Computed values

When LiBi (P-6m2) is calculated with r2SCAN, the formation energy is -0.34 eV atom⁻¹.

When As2K4Mg (R-3m) is calculated with r2SCAN+rVV10, the formation energy is -0.54 eV atom⁻¹.

When Ir4ZnB3 (Pmmm) is calculated with PBEsol, the formation energy is -0.20 eV atom⁻¹.

We ran r2SCAN+rVV10 on K3Na2P3Th (C2/m) and found that its formation energy is -0.70 eV atom⁻¹.

When Ba4BiRh (R-3m) is calculated with r2SCAN+rVV10, the formation energy is -0.55 eV atom⁻¹.

When ClP3Zn2 (C2/c) is calculated with r2SCAN+rVV10, the formation energy is -0.56 eV atom⁻¹.

We ran r2SCAN+rVV10 on Bi2Cs2InLi (Ibam) and found that its formation energy is -0.58 eV atom⁻¹.

We ran PBEsol on P3Pa2Pt3Sr (P-6m2) and found that its formation energy is -1.18 eV atom⁻¹.

When MgRa (Pm-3m) is calculated with PBEsol, the formation energy is 0.01 eV atom⁻¹.

We ran r2SCAN+D4 on LiH (P63/mmc) and found that its formation energy is -0.47 eV atom⁻¹. As measured, LiH (Fm-3m) has a formation enthalpy of -90.54 kJ/mol, or -0.4692 eV/atom (powder, 298.15 K, National Bureau of Standards evaluation of thermochemical measurements).

We ran r2SCAN on Cs2HgPt (R3m) and found that its formation energy is -0.09 eV atom⁻¹.

We ran r2SCAN+rVV10 on BiTl (Cmcm) and found that its formation energy is 0.06 eV atom⁻¹.